Calculations on BiAl(BO3)2 [R-3] with the study of doping limits (r2SCAN, against HSE06's band edges) yield an E<sub>pin</sub>(p-type) − E<sub>VBM</sub> of 0.92 eV and an n-type doping limit below the CBM of 1.95 eV.
Calculations on CuBe<sub>15</sub>O<sub>16</sub> [Cm, no. 8] with r2SCAN yield an E<sub>form</sub> of -2.79 eV per atom.
With r2SCAN, we obtain for Sc<sub>3</sub>Te<sub>2</sub>Se [C2/m, no. 12] an E<sub>form</sub> of -1.46 eV per atom.
Calculations on TaCo<sub>6</sub>Al<sub>5</sub> [Cmmm, no. 65] with r2SCAN yield a bulk modulus K of 184 GPa.
Calculations on the (100) face of AlZr<sub>6</sub>N<sub>3</sub> [P2<sub>1</sub>/m, no. 11] with r2SCAN yield a surface formation energy of 1.75 J m-2.
With r2SCAN+rVV10, we obtain for thallous sulfide [P-3m1, no. 164] a theoretical energy band gap of 0.00 eV. Experimentally, Tl2S (R-3) has a band gap of 1.2 eV.
With r2SCANh, we obtain for Cu2TiSe3 [C2/m] an average volume per atom of 19.5 Å^3/atom.
With r2SCAN, we obtain for Ca<sub>16</sub>AuSi<sub>7</sub>O<sub>32</sub> [Cm, no. 8] a bulk modulus K of 94 GPa.
Calculations on a neutral vacancy on the O sublattice in Ca<sub>2</sub>TiIrO<sub>6</sub> [P2<sub>1</sub>/c, no. 14] (O-rich limit) with r2SCAN yield a defect formation energy of 3.73 eV.
With r2SCAN, we obtain for ErPtP [P-6m2, no. 187] an average volume per atom of 18.5 Å^3/atom.
With an optimally tuned hybrid (PBE-based), we obtain for Y<sub>3</sub>O<sub>4</sub>Cl [Cmcm, no. 63] a tuned SR EXX fraction of 27.8 % and a mean-square spread of the Wannier orbital chosen for optimal tuning of 1.22 Å².
Calculations on Zr<sub>4</sub>Zn<sub>3</sub> [P6/mmm, no. 191] with r2SCAN yield a shear modulus G of 52 GPa and a Young's modulus (Y) of 134 GPa.
Calculations on Ag<sub>3</sub>CuS<sub>2</sub> [I4<sub>1</sub>/a, no. 88] with r2SCAN yield a magnetization M of 0.00 μB per atom.
With RPBE, we obtain for the (111) surface of Sc3ZrO [P4/mmm] (slab: large) (remark: relaxed again into space group Pm-3m) a H adsorption energy (RPBE) of -1.00 eV.
Calculations on Bi3SbTe6 [R-3m] with r2SCAN+rVV10 yield a shear modulus G of 19 GPa and a Young's modulus (Y) of 47 GPa.
Calculations on SrCdSiSe<sub>4</sub> [Ama2, no. 40] with HSE06 yield a theoretical energy band gap of 3.05 eV.
With r2SCAN, we obtain for the (111) face of Cs<sub>2</sub>Mo<sub>3</sub>O<sub>10</sub> [C2/c, no. 15] (remark: perhaps lowered by a distortion) a surface formation energy of 0.26 J m-2.
With r2SCAN+rVV10, we obtain for CuGeON [Pmc2<sub>1</sub>, no. 26] a magnetization M of 0.00 μB per atom.
With r2SCAN, we obtain for OsAsSe [P2<sub>1</sub>/c, no. 14] a shear modulus G of 113 GPa and a Young's modulus (Y) of 277 GPa.
Calculations on fcc praseodymium [Fm-3m, no. 225] with r2SCAN yield a shear modulus G of 15 GPa and a Young's modulus (Y) of 38 GPa. Experimentally, Pr (4-layer polytype, P63/mmc) has a Young's modulus of 37.3 GPa (CRC handbook value). Experimentally, Pr (P63/mmc) has a shear modulus of 12.94 GPa.
With r2SCAN, we obtain for stannite CZGS a theoretical smallest direct band-gap energy E<sub>g</sub>,dir of 0.78 eV. Measurements on it find a band gap of 2.25 eV (stannite, 300 K, direct).
With the study of doping limits (r2SCAN, against HSE06's band edges), we obtain for AgMg<sub>2</sub>InSe<sub>4</sub> [Pmn2<sub>1</sub>, no. 31] an E<sub>pin</sub>(p-type) − E<sub>VBM</sub> of 0.76 eV and an n-type doping limit below the CBM of 0.241 eV.
Calculations on Li<sub>2</sub>Ti<sub>2</sub>Sb<sub>2</sub>O [I4/mmm, no. 139] with r2SCAN+rVV10 yield an E<sub>form</sub> of -1.30 eV per atom.
With the study of doping limits (r2SCAN+rVV10, against HSE06's band edges), we obtain for BaIn2Sb4 [Pnma] an n-type doping limit below the CBM of -0.089 eV and an E<sub>pin</sub>(p-type) − E<sub>VBM</sub> of -0.36 eV.